Computed values

With MACE-MPA-0 (machine-learned potential), we obtain for Cu3 Pt2 Rh1 in P4/mmm (remark: without LO-TO splitting) a highest Γ-point phonon frequency of 206 cm⁻¹.
With LDA, we obtain for AgVGe in P4/nmm (on the lattice of MgVGe) a N(E) within ~0.2 eV of EF of 0.923 states/eV per atom.
Calculations on Sr2SnO4 in Cmce with MACE-MPA-0 (machine-learned potential) yield an atomic volume of 15.3 Å^3/atom.
With PBEsol, we obtain for InSnSb in P3m1 (-1.5% uniaxial strain along [0001]) an atomic volume of 28.3 Å^3/atom.
With MEAM (force field), we obtain for zinc-blende AlN (at 8 GPa) an atomic volume of 10.1 Å^3/atom. Measurements on AlN (P63mc) at ambient pressure find a volume of 10.43 Å³/atom (diffraction).
Calculations on Cr2 F2 O1 Sr2 Te2 in I4/mmm (at 12 GPa) with SCAN yield a magnetization M of 0.89 μB per atom.
With PBEsol, we obtain for Sc2PdAg in P4/mmm a directionally averaged resistivity–mean free path product of 7.947 10⁻¹⁶ Ω m², a ρλ figure of merit for basal-plane transport of 7.751 10⁻¹⁶ Ω m², a product of resistivity and electron mean free path along the c direction of 8.370 10⁻¹⁶ Ω m², a VRH Poisson's ratio of 0.362, a longitudinal sound velocity vl (polycrystalline) of 4.646 km/s and a S-wave velocity of the polycrystalline material of 2.162 km/s.
Calculations on Al5 As3 P2 in R3m with PBEsol yield an electron effective mass m* of 0.31 m_e.
Calculations on Cd1 S3 Te2 Zn4 in R3m (+1.5% biaxial strain in the (11-20) plane) with HSE06 yield a calculated band-gap energy of 1.09 eV.
Calculations on Mo1 S4 Ta1 in P1 with rVV10 yield a N(E) within ~0.4 eV of EF of 0.512 states/eV per atom and a max. Γ phonon freq. (computed cell) of 383.8 cm⁻¹.
Calculations on Au1 Ga2 La3 in P4/mmm with PBEsol yield an atomic volume of 25.5 Å^3/atom.
With r2SCAN, we obtain for F6 Li1 Rb1 Zn1 in P312 (on the lattice of RbLiHgF6) (remark: doubtful: two programs disagree under PBEsol) a ⟨dNN⟩ of 2.029 angstrom and a mean distance d_avg of the 6 nearest atoms from the Zn site of 1.898 angstrom.